Simulation summary

Q: What does HISS give for C10H24Cu2N4O8 (P-1) (remark: not the ground state)?
A: The calculated energy band gap is 4.4 eV.

Q: What does HSE give for TiCr5Ga2 intermetallic (P-4m2) ([100] axis strained by +3%, remaining dimensions unchanged)?
A: The calculated energy band gap is 0.0 eV.

Q: What does AM05 give for the calcium tin selenide CaSn4Se5 (R-3m) (remark: doubtful: the gap is so narrow that the bands may be crossed or inverted)?
A: The calculated energy band gap is 0.0 eV.

Task: estimate the HSE result for Al2SSeTe (P1) (P1 ordered phase, 62% dissimilar pairs).
Answer: calculated energy band gap 2.5 eV

Task: estimate the r²SCAN+D3(BJ) result for C4H8N2S3 (P21) (pressure: 3 GPa).
Answer: calculated energy band gap 1.5 eV

Task: estimate the HSE result for Hf3VCo4 intermetallic (P4/mmm) (biaxial ε_∥ = -1%, (001) plane).
Answer: calculated energy band gap 0.0 eV

Q: What does r²SCAN+D3(BJ) give for C5H4F2OS2 (C2/c)?
A: The calculated energy band gap is 3.6 eV.

Task: estimate the TPSS result for Hf2CSb (P63/mmc).
Answer: calculated energy band gap 0.0 eV

Q: What does HSE give for the copper zinc tin selenide Cu2ZnSnSe4 (I-42m) (+6.75% [110]/[001] shear strain)?
A: The calculated energy band gap is 0.5 eV.
As measured, unstrained Cu2ZnSnSe4 (kesterite) has a band gap of 1.0 eV (direct).

Q: What does GGA-PBEsol give for C15 ScNi2 (pressure: 5 GPa)?
A: The calculated energy band gap is 0.0 eV.

Q: What does HSE give for the barium bismuth niobium oxide Ba2BiNbO6 (R3)?
A: The calculated energy band gap is 4.0 eV.
As measured, Ba2BiNbO6 (double perovskite, R-3) has a band gap of 2.8 eV (film, 300 K, UV-vis-NIR absorption).

Task: estimate the HSE result for SnGe5Pb2 (Pmm2) ([001] axis strained by -2.25%, remaining dimensions unchanged).
Answer: calculated energy band gap 0.0 eV

Task: estimate the HSE result for In6GaP2Sb5 (R3m).
Answer: calculated energy band gap 0.0 eV

Q: What does LAK give for PdAuAl2 intermetallic (P-3m1) (using the PdAuIn2 cell parameters)?
A: The calculated energy band gap is 0.0 eV.

Task: estimate the HSE result for MnRu2Ga intermetallic (R-3m) (biaxial ε_∥ = +1.5%, (10-10) plane).
Answer: calculated energy band gap 0.0 eV

Q: What does HSE06+D3 give for AgH4WNO4 (I-4)?
A: The calculated energy band gap is 4.4 eV.

Q: What does HSE give for Au2PSe (R-3m)?
A: The calculated energy band gap is 0.0 eV.

Q: What does AM05 give for ZnLi7 intermetallic (Fm-3m)?
A: The calculated energy band gap is 0.0 eV.

Q: What does LDA+SOC give for fluorite-type PtSn2 (Fm-3m) (+1.5% biaxial strain in the (111) plane, other dimensions held)?
A: The calculated energy band gap is 0.0 eV.

Q: What does AM05 give for Mg8SSe7 (P3m1)?
A: The calculated energy band gap is 2.8 eV.

Task: estimate the PBEsol+DMFT result for the nickel germanide Ni5Ge (C2/m).
Answer: calculated energy band gap 0.0 eV

Task: estimate the HSE06+D3(BJ) result for C20H12Br2N4O4 (Cc).
Answer: calculated energy band gap 2.3 eV

Task: estimate the optB88-vdW result for MoAl4 intermetallic (I4/m).
Answer: calculated energy band gap 0.0 eV

Task: estimate the DD-RSH-CAM result for Zn5S4Te (I-4).
Answer: calculated energy band gap 3.2 eV